DFT results

[DFT (r2SCAN)] YTaC2 in Pmmn: magnetic moment = 0.00 Bohr magnetons per atom
[DFT (r2SCAN)] Ni2 Si1 in P-62m, no. 189: cell volume per atom = 10.7 Å³ per atom; vs lab value: Ni2 Si1 (P63/mmc): volume 10.51 Å³/atom (diffraction)
[DFT (r2SCAN)] Ba1 I1 Sn1 in R-3m, no. 166: magnetic moment = 0.00 Bohr magnetons per atom
[DFT (r2SCAN)] Ba2Ca2SnSbF in Cmcm: E_form = -1.73 eV atom⁻¹
[r2SCAN] GaSb, doped with 10^18.1 cm⁻³ Be, grown at 520 °C with anion share 0.5 (remark: in holes, at the solubility limit): base-10 logarithm of the doping limit per cm³ = 20.21
[DFT (PBE)] Cs1 Li2 Pt3 (10-10) in P6/mmm, no. 191: γ_surf = 0.63 J m⁻²
[DFT (r2SCAN)] Y2O2BrCl in R3m: magnetic moment = 0.00 Bohr magnetons per atom
[DFT (PBEsol)] ZrN-gated HfO2/SiO2 bilayer (2.3 nm/0.7 nm) containing 2 cap-plane Al and 1 second-plane O atoms plus 3 oxygen-plane and 4 contact-plane vacancies: interfacial separation energy = 7.05 J m⁻²
[r2SCAN] WS2, doped with 10^20.27 cm⁻³ Nb, grown at 1100 °C with anion share 0.8 (remark: in holes, at the solubility limit): base-10 logarithm of the doping limit per cm³ = 20.87
[DFT (r2SCAN)] Rh1 Si1 in P6_3/mmc, no. 194: magnetic moment = 0.00 Bohr magnetons per atom
[PBEsol] Si: silicon with 1 C and 1 P added, and 3 Si removed, in charge state +1, structure de65fd: ΔE vs. initial structure = -0.33 eV
[DFT (r2SCAN)] defect chalcopyrite CdAl2S4 in I-4: crystal density = 3.07 g/cc, energy relative to competing phases = -42 meV atom⁻¹, E_coh per atom = 4.03 eV atom⁻¹; vs lab value: density 3.04 g/cm³ (direct experimental density, not x-ray)
[DFT (r2SCAN)] Co1 La1 Si3 in I4mm, no. 107: E_form = -0.62 eV atom⁻¹
[DFT (r2SCAN)] ilmenite AgSbO3 in R-3, no. 148: cell volume per atom = 13.8 Å³ per atom; vs lab value: AgSbO3 (Fd-3m): volume 13.44 Å³/atom (298 K, diffraction)
[r2SCAN+rVV10] Cl6 Li2 Sn1 in P-31m, no. 162: cell volume per atom = 22.4 Å³ per atom
[HSE06 defect energies with mass action] 10^20.64 cm⁻³ Nb-doped WSe2 from growth at 1100 °C and anion share 0.7 (remark: an upper limit): log10 of the compensating charge density in cm⁻³ = 12
[hybrid DFT (HSE06)] threefold oxygen vacancy next to both dopants in (Nb, La) co-doped ZrO2 at Δμ(O) = −1 eV: first-electron trap depth = 2.11 eV, first-electron relaxation energy = 1.02 eV, U value of the defect = 0.472 eV, BE = 1.01 eV
[DFT (r2SCAN)] Cu4 Ge2 K1 (0001) in R-3m, no. 166: γ_surf = 0.50 J m⁻²
[r2SCAN+rVV10] Cs1 Cu1 O1 in Cmcm, no. 63: crystal density = 4.67 g/cc, energy relative to competing phases = -48 meV atom⁻¹, E_coh per atom = 3.68 eV atom⁻¹
[r2SCAN] 350 °C-annealed GaSb with an AlSb content of 40% and zinc doping of 10^19.35 cm⁻³ (growth conditions: 695 °C, anion share 0, 10^−4 bar hydrogen) (remark: in holes, at the solubility limit): base-10 logarithm of the doping limit per cm³ = 20.20
[r2SCAN+rVV10] K1 Mg1 P1 in P4/nmm, no. 129: calculated band gap Eg = 2.32 eV
[DFT (r2SCAN)] YCu2 in P6/mmm: magnetic moment = 0.00 Bohr magnetons per atom
[r2SCAN, with faces that PET-OMat relaxed and DFT didn't] Ba1 Ga2 H2 in P-3m1, no. 164: nanoparticle formation energy at a size of 5 nm, from slabs relaxed only with a machine-learned interatomic potential = -0.483 eV atom⁻¹
[r2SCAN (Freysoldt)] threefold-coordinated oxygen vacancy adjacent to Sn in HfO2 at Δμ(O) = −2 eV (remark: Fermi level 2 eV below the conduction edge): ΔEf = 3.40 eV